Simulation summary

With DFT-PBE, we obtain for ScInN2 (space group P4/mmm) an arithmetic mean of the Voigt and Reuss shear moduli of 111.5 GPa, a Young's modulus (Voigt–Reuss–Hill average) of 276.6 GPa, an elastic stiffness constant C11 of 354.6 GPa, an elastic stiffness constant C12 of 66.89 GPa and an elastic stiffness constant C13 of 120.2 GPa.
With DFT-PBEsol, we obtain for wurtzite CdS ((0001) plane strained biaxially by +1.2%) a strain perpendicular to the (0001) plane of -1.156 %.
With WC, we obtain for Y2Mo2O7 (space group No. 227) a density of electronic states g(E) within roughly 0.4 eV on either side of the Fermi level of 0.301 states/eV per atom, a spin polarization around the Fermi energy of 75.72 % and a max. atomic spin moment ms of 1.331 Bohr magnetons.
With MACE-MPA-0 (machine-learned potential), we obtain for InBO3 (space group No. 59) an average volume per atom of 11.6 Å3/atom. In experiments on InBO3 (R-3c), the volume is 10.36 Å³/atom (296 K, diffraction).
With rSCAN, we obtain for Ba2SrTi3O9 (space group Cm) (-1% biaxial strain in the (001) plane) a calculated electronic band gap of 2.39 eV.
With HSE06@PBE, we obtain for a sheet of Be2SnSe6O a calculated Eg^dir of 2.283 eV.
With DFT-r2SCAN, we obtain for HfTiSi2 (space group P21/m) (-1.2% biaxial strain in the (001) plane) a density of electronic states g(E) within roughly 0.2 eV on either side of the Fermi level of 0.253 states/eV per atom, an E_strain of 4.595 meV per atom and an average of the two in-plane principal stresses (tension taken as positive) of -3.684 GPa.
With DFT-HSE06, we obtain for Mn2SeTe (space group No. 10) (-3% axial strain in the [001] direction) a calculated electronic band gap of 1.34 eV. In experiments on Mn2SeTe (alloy, P63mc), the band gap is 2.7 eV (film, UV-visible optical transmission).